DFT results

pyrophanite (manganese titanate) (R-3) by revPBE+D3 (remark: D3 may have made this false) → cell volume per atom 10.9 A^3/atom; vs experimental value: volume = 10.89 Å³/atom (diffraction)